Calculated properties

Compound; Symmetry; System; Method; Remark; Result; measured
tetragonal zircon VBiO4; #141; P = 3 GPa; WC; -; calculated band gap 2.3 eV; -
Ni9Mo2Ti; #160; -; EAM (force field); without LO-TO splitting; highest zone-center phonon frequency 347 cm-1; -
Hf2Ti2CN3; Pmm2; +3% biaxial strain in the (010) plane; PBE; -; "longest distance from C to its first shell of neighbours 2.305 Å; strain normal to the (010) plane -1.357 %"; -
Pd3CoB2; #42; -; PBE; -; net magnetic moment 0.2 μB/atom; -
WC-type NbN; P-6m2; on the lattice of WN; PET-OMAD-S (machine-learned potential); -; bulk modulus 381 GPa; unstrained NbN (hexagonal epsilon-NbN, P63/mmc): bulk modulus = 373.3 GPa (ceramic, 300 K, ultrasonic interferometry)
AlCo; #25; initial symmetry Pm; PBEsol; -; "density of states within about 0.2 eV of the Fermi level 0.796 states/eV per atom; spin polarisation near the Fermi level -42.51 %; largest spin moment on one atom 1.270 μB"; -
Sn2SrCaTi4O12; I4/mmm; -; PBE+U; doubtful; mean electron effective mass 0.66 m_e; -
RuCaPbO4; #107; -; MACE-MPA-0 (machine-learned potential); without LO-TO splitting; highest zone-center phonon frequency 628 cm-1; -
SiGe; Imm2; -; SevenNet-0 (machine-learned potential); -; lowest optical phonon at the zone centre (negative if imaginary) 69.97 cm⁻¹; -
MoSSe; #156; -; rev-vdW-DF2; -; volume 19 Å³/atom; -
Ga2Al2La; #164; -; PBE; -; volume 23 Å³/atom; -
V2Nb2CN3; #8; -1% uniaxial deformation along [001]; PET-OMAD-S (machine-learned potential); -; volume 10 Å³/atom; -
PdPt3Mo2; #25; under biaxial strain of -1% in the (001) plane; r2SCAN; -; density of states within about 0.2 eV of the Fermi level 0.574 states/eV per atom; -
CuAu-ordered InCuSe2; -; -; PBE+D3(BJ); -; calculated band gap 0.0 eV; InCuSe2 (phase not stated): band gap = 1.04 eV (bulk material)
Zn2SrN2; #10; -; r2SCAN+D3(BJ); doubtful: the average over energy may be far from the value at the Fermi level itself, and can even change the other way; density of states within about 0.2 eV of the Fermi level 0.173 states/eV per atom; -
Hf3Si3N8; #146; +1.12% shear, axes [0001] and [1-100]; revPBE; -; hole mass (harmonic mean over directions) 1.538 m_e; -
FePtPdNi; R3m; -; PET-OMat-S (machine-learned potential); -; volume 14 Å³/atom; -
CuAgCl2; #156; -; GFN1-xTB (tight binding); -; volume 24 Å³/atom; -
ZnMg2P2; #139; -; PBEsol; -; volume 21 Å³/atom; -
ordered MgTe0.25Se0.75; #160; -; PBE; -; bulk modulus 41 GPa; -
ordered RuGe0.5Si0.5; #225; -; SevenNet-l3i5 (machine-learned potential); -; bulk modulus 248 GPa; -
Pd2AuAg; Fm-3m; on the lattice of Pd2AuIn; PBE; doubtful; "density of states within about 0.2 eV of the Fermi level 0.528 states/eV per atom; mean Fermi velocity 3.468 10⁵ m/s"; -
ScAuSTe; Pmm2; -; PBEsol; -; "density 7.521 g/cm³; mean distance to the nearest neighbour 2.541 Å; lattice constant a 4.113 Å; lattice constant b 4.620 Å; lattice constant c 4.666 Å; mean distance from the Au site to its 2 nearest neighbours 2.510 Å"; -
Hf8C5; #166; under biaxial strain of -2% in the (0001) plane; rev-vdW-DF2; -; calculated band gap 0.0 eV; -